DFT results

VMn2As [Fm-3m] was studied in DFT (r2SCAN), where its log moment slope with log volume equals 1.21 and its hydrostatic bulk modulus equals 59.7 GPa.
C₁₂H₂₀OS₄ [P1̄, No. 2] was studied in r2SCAN+rVV10 shifted to the HSE06 gap, where its refractive index at long wavelengths equals 1.78, its electronic permittivity equals 3.15, its refractive index at 589 nm equals 1.81, its birefringence at long wavelengths equals 0.184, its birefringence at 589 nm equals 0.207 and its Abbe number equals 34.
Within DFT (r2SCAN), the Mössbauer hyperfine parameters of 193Ir in Au2 Ir1 La5 N1 [Cmc2₁, No. 36] is found to have an isomer shift against Ir metal (Ir) of 3.80 mm/s.
Within DFT (r2SCAN), Fe9 Hf1 V2 [R3̄m, No. 166] is found to have a states at the Fermi level per eV per atom of its element (Hf 5d) of 0.34, a states at the Fermi level per eV per atom of its element (V 3d) of 0.78 and a states at the Fermi level per eV per atom of its element (Fe 3d) of 0.31.
Cl6 Hg1 Ir1 [C2, No. 5] was studied in hybrid DFT (HSE06), where its sizes of the largest moments within atomic spheres (Ir) equals 0.57 μB.
Ag1 Al3 Ca1 [I4mm, No. 107] was studied in DFT (r2SCAN), where its formation energy equals -0.3 eV per atom.
Within DFT (r2SCAN), Hf1 Mg1 Pd4 Zn2 [P4/mmm, No. 123] is found to have a mean Bader charge (Mg) of 1.60 e, a mean Bader charge (Hf) of 1.78 e, a mean Bader charge (Pd) of -0.97 e and a mean Bader charge (Zn) of 0.25 e.
Within r2SCAN+U, alpha-quartz-type FePO4 [P3121] is found to have a shear modulus of 18.4 GPa, a Young's modulus of 44.5 GPa, a Poisson ratio of 0.21, a density of 3.02 g/cm³, a hydrostatic bulk modulus of 25.0 GPa and a universal anisotropy index of 0.77. Experiment gives it a density of 3.05 g/cm³ (α, 298 K, average of five determinations, crystal structure) and a bulk modulus of 24.2 GPa (high-pressure neutron powder diffraction).
Within DFT (r2SCAN), Ag1 Al1 La1 Mg1 [F4̄3m, No. 216] is found to have a colour CIELAB (L*) of 81, a colour CIELAB (a*) of 0.00, a colour CIELAB (b*) of -1 and a colour CIELAB (C*) of 1.
In3 Ir2 La3 [P6̄2m, No. 189] was studied in DFT (r2SCAN), where its electrons per atom (filled shells, In 5s) equals 1.2, its band centre from the Fermi level (filled shells, In 5s) equals -5.46 eV, its electrons per atom (filled shells, In 5p) equals 1.9 and its band centre from the Fermi level (filled shells, In 5p) equals -2.26 eV.
Within DFT (r2SCAN), Eu3 O7 Os1 [Cmcm, No. 63] is found to have an electrons per atom (filled shells, O 2p) of 4.8 and a band centre from the Fermi level (filled shells, O 2p) of -3.43 eV.
Ge1 Mo1 O6 V1 [Pc, No. 7] was studied in r2SCAN+U, where its distance to the next valence band of its spin equals 0.44 eV.
Within r2SCAN with spin–orbit coupling, Se4 Si1 Sr2 [Ama2, No. 40] is found to have a r2SCAN gap with the coupling of 2.91 eV.
Within hybrid DFT (HSE06), Cl9 Cr2 Rb1 Tl3 [P3̄m1, No. 164] is found to have a sizes of the largest moments within atomic spheres (Cr) of 3.09 μB.
Within r2SCAN+rVV10, Ag1 Ca1 S1 Te2 Y1 [Cmcm, No. 63] is found to have a hole mass (along a) of 0.49 m_e, a hole mass (along b) of 0.56 m_e and a hole mass (along c) of 0.91 m_e.
In1 O4 W1 [P2₁/c, No. 14] was studied in r2SCAN+U, where its shear modulus equals 92.3 GPa, its Young's modulus equals 241 GPa, its Poisson ratio equals 0.31, its density equals 8.29 g/cm³, its hydrostatic bulk modulus equals 205 GPa and its universal anisotropy index equals 1.4.
BaF3 [P21/m] was studied in DFT (r2SCAN), where its electron density of states mass equals 7.9 m_e, its effective density of conduction states at 300 K equals 5.6e+20 per cm³, its distance to the next conduction band of its spin equals 0.00 eV, its hole mass equals 8.9 m_e, its hole density of states mass equals 13 m_e and its effective density of valence states at 300 K equals 1.2e+21 per cm³.
Within DFT (r2SCAN), Ga1 Pt2 Sb1 Zr2 [I4̄2d, No. 122] is found to have a calculated least direct gap with spin-orbit coupling of 1.08 eV.
Ti5Ru4Au [P4/mmm] was studied in DFT (r2SCAN) (remark: metallic, and in good metals electrons carry most of the heat), where its bulk over shear modulus equals 2.30, its longitudinal sound speed equals 5.92 km/s, its transverse sound speed equals 3.10 km/s, its mean sound speed equals 3.47 km/s, its Debye temperature equals 419 K and its minimum lattice thermal conductivity equals 1.1 W/(m K).
Within r2SCAN+U+rVV10, Cl12 K1 Mn5 [P2₁/m, No. 11] is found to have a states at the Fermi level per eV per atom of its element (Mn 3d) of 0.11 and a states at the Fermi level per eV per atom of its element (Cl 3p) of 0.10.
CaMnSnO4 [Imma] was studied in r2SCAN+U, where its largest spin moment within a sphere equals 4.26 μB and its best other order less best altermagnet equals -2.3 meV per magnetic atom.
Within DFT (r2SCAN), Rh1 Sn2 Y2 [C2/m, No. 12] (remark: metallic, and in good metals electrons carry most of the heat) is found to have a bulk over shear modulus of 2.08, a longitudinal sound speed of 4.47 km/s, a transverse sound speed of 2.42 km/s, a mean sound speed of 2.70 km/s, a Debye temperature of 279 K and a minimum lattice thermal conductivity of 0.62 W/(m K).
Within r2SCAN+rVV10, Mn1 P2 Rb2 S6 [P2₁/c, No. 14] is found to have a largest spin moment within a sphere of 4.37 μB and a best other order less best altermagnet of -7.5 meV per magnetic atom.
Within DFT (r2SCAN), Pd1 Rh1 Ti2 [I4/mmm, No. 139] is found to have an electrons per atom (filled shells, Ti 3d) of 2.8, a band centre from the Fermi level (filled shells, Ti 3d) of -2.06 eV, an electrons per atom (filled shells, Rh 4d) of 8.3, a band centre from the Fermi level (filled shells, Rh 4d) of -3.08 eV, an electrons per atom (filled shells, Pd 4d) of 9.2 and a band centre from the Fermi level (filled shells, Pd 4d) of -4.05 eV.
Al2 Cr1 Cu1 [P4/mmm, No. 123] was studied in DFT (r2SCAN), where its interband ε2 (3 eV) equals 18 and its interband ε2 (5 eV) equals 10.
Br3 Cl1 Mn1 Tl2 [Immm, No. 71] was studied in r2SCAN+U+rVV10, where its mean Bader basin volume (Tl) equals 32.5 Å³, its mean Bader basin volume (Mn) equals 11.3 Å³, its mean Bader basin volume (Br) equals 36.4 Å³ and its mean Bader basin volume (Cl) equals 26.7 Å³.
half-Heusler HfIrAs was studied in DFT (r2SCAN), where its interband ε2 (0.5 eV) equals 5.0, its interband ε2 (0.75 eV) equals 4.5, its interband ε2 (1 eV) equals 4.3, its interband ε2 (1.25 eV) equals 4.2, its interband ε2 (1.5 eV) equals 4.4 and its interband ε2 (2 eV) equals 5.5.
Ni2SbSe3 [R-3m] was studied in r2SCAN+rVV10, where its electrons per atom (filled shells, Ni 3d) equals 8.7, its band centre from the Fermi level (filled shells, Ni 3d) equals -2.78 eV, its electrons per atom (filled shells, Sb 5s) equals 1.9, its band centre from the Fermi level (filled shells, Sb 5s) equals -9.37 eV, its electrons per atom (filled shells, Sb 5p) equals 3.1 and its band centre from the Fermi level (filled shells, Sb 5p) equals -3.10 eV.
Within DFT (r2SCAN), the 193Ir Mössbauer spectrum of MgNbIr2 [I4/mmm] is found to have an isomer shift against Ir metal (Ir) of 0.81 mm/s.
Within r2SCAN+rVV10, Fr3 K1 O6 Te2 [P3̄m1, No. 164] is found to have a field gradient Vzz (O) of 10.8 ×10²¹ V/m², a field gradient's asymmetry (O) of 0.14, a quadrupole coupling size (O) of 6.68 MHz and a highest NQR line (O) of 2.00 MHz.
Ag1 Bi1 F5 Rb1 [C2/c, No. 15] was studied in DFT (r2SCAN), where its electron effective mass equals 0.99 electron masses.
Within DFT (r2SCAN), K2 O6 Ru1 U1 [Fm3̄m, No. 225] is found to have a sunlight absorbed by an opaque piece of 74 %, a daylight through a 10 nm film of 68 % and a mean interband ε2 from 800 to 2500 nm of 2.1.